Simulation summary

Bi2Sb2S3Te2Se (space group Cm, No. 8) by PBE+D3(BJ) => density 6.710 g/cm³, mean NN distance 2.706 Å, a-axis length 14.81 Å, length of lattice vector b 4.029 Å, cell parameter along the c axis 9.086 Å, conventional unit-cell parameter β 94.48 degrees
Ta2MoO8, sheet by DFT (r2SCAN) (remark: doubtful) => E_vac − E_CBM 6.97 eV
ordered Hf0.5Zr0.5W2 (space group F-43m, No. 216) by DFT (r2SCAN) (remark: doubtful: it includes the strain energy of another functional's geometry) => ΔHf -0.15 eV per atom
ordered W0.5Mo0.5Te2 (space group Cm, No. 8) by BLYP (remark: doubtful) => electron effective mass 0.48 m₀
beta-BaCu2S2, (1 0 0) facet, 5.8 Å thick by DFT (PBE) => VBM depth below vacuum 3.53 eV
InGa2N3 (space group P3m1, No. 156), Al incorporated on the Ga sublattice (site 2 of 4), 1/12 substitution by HSE06@PBE => calculated widest band gap in the vicinity of the Fermi level 1.462 eV, calculated energy of the lowest unoccupied state relative to the highest occupied state 1.462 eV
Al2SnO5 (space group Cmcm) by SevenNet-0 (machine-learned potential) => atomic volume 11.3 A^3/atom
WSiC2 (space group P3m1, No. 156) by DFT (PBE) => N(E) within ~0.4 eV of EF 0.350 states/eV per atom
Al3InSb2As2 (space group Cmm2, No. 35) by DFT (PBE) => mean bond length at the As site for 4-fold coordination 2.573 Å
α-GeS, sheet, layer number N = 1 by DFT (r2SCAN) => VBM depth below vacuum 5.12 eV; vs expt.: GeS (orthorhombic (GeS-type, Pnma)): ionisation energy = 5.7 eV (photoemission)
Pd4Se (space group P-421c), (001) surface, 8.5 Å film by PET-MAD-S 1.6 (machine-learned potential) => specific surface energy 1.32 J/m2
ZrTa4C5 (space group I4/m), neutral C vacancy (next to 4 Ta and 2 Zr), 30-atom cell, from the pure elements by DFT (PBE) (remark: doubtful: it includes the strain energy of another functional's geometry) => defect formation energy 0.64 eV
rutile GeO2, biaxially strained by -0.5% in the (001) plane by DFT (PBEsol) => calculated widest band gap in the vicinity of the Fermi level 1.608 eV, calculated energy of the lowest unoccupied state relative to the highest occupied state 1.608 eV; vs expt.: unstrained GeO2 (rutile, P42/mnm): optical gap = 5.35 eV (direct-allowed transition)
YSc4N5 (space group R-3m), C substituting for N (site 2 of 3), 1 in 15 by DFT (PBE) (remark: doubtful) => net spin magnetic moment per cell 0.195 Bohr magnetons, maximum atom-resolved spin moment 0.059 Bohr magnetons
CdZn2Se3 (space group P3m1) by DFT-LDA => atomic volume 23.2 A^3/atom
WMoSSe3 (space group P3m1), Bi substituting for Mo, 1 in 4 by hybrid DFT (HSE06) (remark: doubtful) => calculated widest band gap in the vicinity of the Fermi level 0.285 eV, net spin magnetic moment per cell 1 Bohr magnetons